Calculated properties

Au2NiLa2 (No. 12), (001) face, film 10.5 angstroms in thickness; r²SCAN+rVV10; WF: 3.00 eV
BiPtBaO6 (No. 149), substitutional S on the O site, 1 of 18 replaced; r²SCAN+SOC; density of states within about 0.4 eV of the Fermi energy: 0.453 states/eV per atom
LiFeHfTiO6 (R3); DFT-HSE06; C44: 50.06 GPa; largest single-site spin moment (m_max): 4.138 Bohr magnetons; LiFeTi2O6–LiFeHf2O6 mixing energy (R3 endmembers as reference): 4.923 meV per atom; ν_VRH: 0.309; longitudinal wave velocity of the polycrystalline aggregate: 6.293 km s⁻¹; polycrystalline transverse sound velocity: 3.308 km s⁻¹
NiRuSi (No. 62); DFT-r2SCAN; theoretical density: 8.785 g/cc; mean nearest-neighbour distance: 2.322 angstrom; cell parameter a: 5.502 angstrom; lattice constant b: 3.708 angstrom; c-axis length: 6.962 angstrom; mean Ru–neighbor distance (13 nearest neighbors): 2.659 angstrom
Sr2GeO4 (P21/c); DFT-HSE06; enthalpy of formation: -2.58 eV atom⁻¹
CaSrBa2S4 (No. 10); DFT-PBEsol; bulk modulus B: 51 GPa
Rb2MgCl2Br2 (I4/mmm), (100) surface, 7.5 Å film; DFT-PBEsol; valence band maximum below the vacuum level: 5.64 eV
zircon (ZrSiO4), substitutional W on the Si site, 1 of 6 replaced; DFT-r2SCAN; net spin magnetic moment per cell: 2 Bohr magnetons; largest single-site spin moment (m_max): 1.331 Bohr magnetons
ScLaO3 (No. 148); DFT (LDA); atomic volume: 13.7 Å^3/atom [observed: ScLaO3 (Pnma): volume = 13.31 Å³/atom (diffraction)]
Pt2Mo5Nb (No. 115); SevenNet-0 (machine-learned potential); polycrystalline transverse sound velocity: 2.044 km s⁻¹; θD from elastic constants: 272.4 K
Ti6Zr2Si7Ge (No. 8), neutral antisite Zr on the Ti sublattice (site 5 of 5), 32-atom supercell; DFT (LDA); density of states within about 0.4 eV of the Fermi energy: 0.396 states/eV per atom
TiZr2GeO8 (No. 12); rSCAN; calculated largest Eg near the Fermi energy: 1.974 eV; calculated occupied-unoccupied gap: 1.974 eV
ReLiO3 (No. 161), (11-20) face, film 7.6 angstroms in thickness; r²SCAN+rVV10; density of states within about 0.2 eV of the Fermi energy: 0.338 states/eV per atom
LuYO3 (No. 148), (0001) face, film 9.9 angstroms in thickness; r²SCAN+SOC; electron affinity: 0.82 eV
In7GaSe6S2 (Pm); r²SCAN+D3(BJ); cell parameter a: 6.840 angstrom; lattice constant b: 3.947 angstrom; c-axis length: 16.75 angstrom
Al3Ni2Ce (No. 191); DFT-PBEsol; density of states within about 0.4 eV of the Fermi energy: 1.458 states/eV per atom